First-principles data

r2SCAN meta-GGA run on YbIn₂Sb₂ (P3̄m1, trigonal) finished: average volume per atom = 31.1 Å3/atom
vdW-DF-cx run on 4H-gold, uniaxial [0001] strain of +1.5% finished: average volume per atom = 17.2 Å3/atom [experiment: unstrained Au (Fm-3m): volume = 16.96 Å³/atom (diffraction)]
PET-OMat-S (machine-learned potential) run on Hf3CrC2N2 (P4mm), -1% biaxial strain in the (001) plane finished: average volume per atom = 11.4 Å3/atom
PBE+U run on La2CrNiO6 (R-3) finished: average volume per atom = 12.1 Å3/atom
r2SCAN+D3(BJ) run on Ga₃SbTe₆ (R3m, rhombohedral) finished: average volume per atom = 28.2 Å3/atom
PET-OMat-S (machine-learned potential) run on Cu₃CoN (R3m, rhombohedral) finished: average volume per atom = 11.6 Å3/atom
PET-OMAD-S+D3(BJ) (machine-learned potential) run on kesterite CZTS finished: average volume per atom = 18.8 Å3/atom [experiment: volume = 20.02 Å³/atom (293 K, diffraction)]
DFT (PBEsol) run on GaY2N3 (P3m1) finished: average volume per atom = 15.7 Å3/atom
MACE-MPA-0 (machine-learned potential) run on wurtzite gallium arsenide (P6₃mc, hexagonal), biaxial ε_∥ = +1.5%, (0001) plane finished: average volume per atom = 24.3 Å3/atom [experiment: unstrained GaAs (F-43m): volume = 22.59 Å³/atom (diffraction)]
DFT (PBEsol) run on RuCoNiAl₆ (P3m1, trigonal) finished: average volume per atom = 15.3 Å3/atom
MACE-MPA-0+D3(BJ) (machine-learned potential) run on Mg2SiGeO6 (R3) finished: average volume per atom = 9.3 Å3/atom
DFT (PBE) run on SnGeS2 (P4/mmm) finished: average volume per atom = 22.7 Å3/atom